Simulation summary

Formula, Space group, Case, Functional, Remark, Top optical phonon [cm⁻¹], observed
Pb4AlRuTa2O12, I4/mmm, -, MACE-MPA-0 (machine-learned potential), without LO-TO splitting, 827, -
monoclinic indium monoselenide, -, under biaxial strain of +0.75% in the (010) plane, PBE+D3(BJ), without LO-TO splitting, 208, "unstrained InSe (gamma (layered), R3m): highest zone-centre phonon = 227 cm⁻¹ (Raman)"
cubic Cu2AuAl, Fm-3m, at p = 7.5 GPa, PET-OMat-S (machine-learned potential), without LO-TO splitting, 252, -
cubic Ca2ZrTiO6, Fm-3m, -, DFT-PBEsol, without LO-TO splitting, 886, -